Computed values

BiAlO3 (R3m)
functional: SevenNet-0+D3(BJ) (machine-learned potential)
cell volume per atom: 11.1 A^3/atom

C<sub>2</sub>H<sub>4</sub>O<sub>2</sub>SSe (Pc), at a pressure of 1.5 GPa
functional: PET-OMat-S+D3(BJ) (machine-learned potential)
cell volume per atom: 10.6 A^3/atom
lab value: C2H4O2SSe (Pc) at ambient pressure: volume 11.87 Å³/atom (173 K, diffraction)

Ba<sub>2</sub>CuPd<sub>3</sub>Zn<sub>4</sub> (C222)
functional: HSE12s
cell volume per atom: 21.8 A^3/atom

Bi<sub>2</sub>STeH<sub>2</sub> (P-3m1)
functional: r²SCAN
cell volume per atom: 19.2 A^3/atom

AuSn<sub>2</sub>Sb<sub>3</sub> (Cc)
functional: PET-OMat-S (machine-learned potential)
cell volume per atom: 35.2 A^3/atom

Hf<sub>2</sub>InSi<sub>2</sub> (Immm)
functional: PBEsol
cell volume per atom: 17.7 A^3/atom

pyrite-type SiO<sub>2</sub> (Pa-3)
functional: PBEsol
cell volume per atom: 7.4 A^3/atom
lab value: SiO2 (P3221): volume 12.55 Å³/atom (diffraction)

C18H4Cl4As4S4 (P-1), -1.5% uniaxial strain along [001]
functional: r2SCAN+D3(BJ)
cell volume per atom: 15.9 A^3/atom

ZrTaS<sub>2</sub>Te<sub>2</sub> (P3m1)
functional: vdW-DF2
cell volume per atom: 28.2 A^3/atom

HI<sub>3</sub> (P2<sub>1</sub>/m)
functional: PET-MAD-S 1.6+D3(BJ) (machine-learned potential)
cell volume per atom: 36.3 A^3/atom

Cd<sub>4</sub>N<sub>2</sub>Se (Cmcm)
functional: PBEsol
cell volume per atom: 16.9 A^3/atom

WPt3 (P63/mmc)
functional: PBEsol
cell volume per atom: 15.1 A^3/atom

Ti<sub>2</sub>Mo<sub>3</sub> (C2/m)
functional: rev-vdW-DF2
cell volume per atom: 15.7 A^3/atom

C6H3F5O3Se (P-1)
functional: rVV10
cell volume per atom: 11.3 A^3/atom

Xe (P6<sub>3</sub>/mmc)
functional: PET-OMat-S+D3(BJ) (machine-learned potential)
cell volume per atom: 63.1 A^3/atom

Fe<sub>3</sub>SiO (Cmcm)
functional: HISS
cell volume per atom: 12.0 A^3/atom